First-principles data

Within PET-OMat-S (machine-learned potential), ordered Ge0.625Si0.375 (P3m1, No. 156) is found to have a volume of 22.4 Å³ per atom.
AlGa5Sb6 (P3m1, No. 156) was studied in PBEsol, where its density equals 5.337 g/cm³, its mean distance to the nearest neighbour equals 2.648 Å, its lattice constant a equals 4.315 Å, its lattice constant c equals 21.34 Å and its mean distance from the Sb site to its 4 nearest neighbours equals 2.651 Å.
AgH4InO4 (P2/m, No. 10) was studied in PBE+D3(BJ), where its lowest optical phonon at the zone centre (negative if imaginary) equals -195.6 cm⁻¹.
Within SevenNet-l3i5 (machine-learned potential), wurtzite AlN (P63mc) (-0.75% biaxial strain in the (0001) plane) is found to have an energy relative to the unstrained cell of 1.679 meV/atom and a mean in-plane stress, positive in tension of -3.419 GPa.
Within MACE-MPA-0 (machine-learned potential), BeZn2Se3 (Immm) is found to have a volume of 17.7 Å³ per atom.
Within LDA, NiRu3Si8 (Pm-3m, No. 221) is found to have a volume of 14.1 Å³ per atom.
LaMnPb2 (I4/mmm, No. 139) was studied in PET-OMat-S (machine-learned potential) (remark: not the ground state; without LO-TO splitting), where its highest zone-center phonon equals 164 cm⁻¹.
Within PBE, La4O9Y2 (C2/m, No. 12) (+1% biaxial strain in the (001) plane) is found to have a volume of 15.8 Å³ per atom.
In4O8Si (C2/m, No. 12) was studied in r²SCAN (remark: doubtful), where its hole mass (harmonic mean over directions) equals 6.891 m_e.
As measured, Bi2STe2 (R-3m) has a band gap of 0.22 eV (polycrystal, from the Seebeck coefficient against temperature). Within HSE06, Bi2STe2 (R-3m, No. 166) is found to have a calculated smallest direct gap of 0.436 eV.
AgCl2Rb (P-3m1, No. 164) was studied in PBE, where its formation energy equals -1.16 eV per atom.
Within GFN1-xTB (tight binding), Ga2InP3 (P3m1, No. 156) is found to have a shear modulus (Hill average) of 34.85 GPa, a Young's modulus (Hill average) of 89.87 GPa, an elastic constant C11 of 120.4 GPa, an elastic constant C12 of 46.55 GPa, an elastic constant C13 of 42.01 GPa and an elastic constant C33 of 138.7 GPa.
Within PBE+D3(BJ), ordered MoS0.5Se1.5 (P-6m2, No. 187) is found to have a volume of 19.1 Å³ per atom.
Within MACE-MPA-0 (machine-learned potential), Ti3CN2 (P-3m1) is found to have a formation energy of -1.51 eV per atom.
C4N4Nb7Ta (C2, No. 5) was studied in r²SCAN+rVV10, where its density of states within about 0.4 eV of the Fermi level equals 0.516 states/eV per atom.
Within LDA, AuCu3-type YIn3 (Pm-3m) is found to have a density of states within about 0.2 eV of the Fermi level of 0.435 states/eV per atom and a mean Fermi velocity of 7.232 10⁵ m/s.
InSc3O6 (Cm) was studied in SevenNet-l3i5 (machine-learned potential) (remark: without LO-TO splitting), where its highest zone-center phonon equals 637 cm⁻¹.
Within MACE-MPA-0 (machine-learned potential), ordered In0.75Al0.25Sb (R3m, No. 160) is found to have a volume of 34.5 Å³ per atom.
Within r²SCAN, O6Pb2TiV (Pmm2, No. 25) (remark: doubtful: it includes the strain energy of another functional's geometry) is found to have a formation energy of -2.27 eV per atom.
LaO6RbRu2 (P4/mmm, No. 123) (on the lattice of KLaRu2O6) was studied in r²SCAN, where its magnetic moment equals 0.40 μB per atom.
AlCu3 (P4/mmm, No. 123) (-4.5% uniaxial strain along [001], other dimensions held) was studied in PBE (remark: doubtful), where its longest distance from Al to its first shell of neighbours equals 2.597 Å.
Experimentally, Bi2Te1.5S1.5 (alloy, R-3m) has a band gap of 0.2 eV (ARPES at 10-80 K). Within PBE, Bi4S3Te3 (C2/m) is found to have a calculated band gap of 0.00 eV.
Within HSE06@PBE, NaPb2O6I (Fm-3m) is found to have a calculated band gap of 4.22 eV.
Within PBE, a nanosheet of ordered CrI0.5Br2.5 (-2% biaxial strain in its plane) (remark: doubtful) is found to have an electron affinity of 4.40 eV.
Within HSE06@PBE, Sr2AlNbO6 (P4/mmm) is found to have a calculated smallest direct gap of 3.087 eV.
Within PBE, Co11GeSi4 (Pm-3m) is found to have a magnetic moment of 0.76 μB per atom.
Within LDA, Sn2SeTe (C2/m) (remark: doubtful: it includes the strain energy of another functional's geometry) is found to have a formation energy of -0.27 eV per atom.
As measured, MoN (P63mc) has a volume of 10.01 Å³/atom (diffraction). δ2-molybdenum mononitride was studied in PBEsol, where its volume equals 9.8 Å³ per atom.
When unstrained S (Fddd) is measured, the volume is 25.76 Å³/atom (298 K, diffraction). Within PBE, sulfur (Pm-3m, No. 221) (+1.5% uniaxial strain along [111]) (remark: doubtful: the k-mesh, or the interpolation on it, may be too coarse) is found to have a volume of 17.1 Å³ per atom.
Within PBEsol, BLiZn3 (P6/mmm, No. 191) (at 12 GPa) (remark: doubtful) is found to have a density of states within about 0.2 eV of the Fermi level of 0.220 states/eV per atom.
AgAuIn3 (C2, No. 5) was studied in PBEsol, where its formation energy equals -0.07 eV per atom.
HfTe2 (P-3m1) was studied in rev-vdW-DF2, where its lowest optical phonon at the zone centre (negative if imaginary) equals 82.91 cm⁻¹.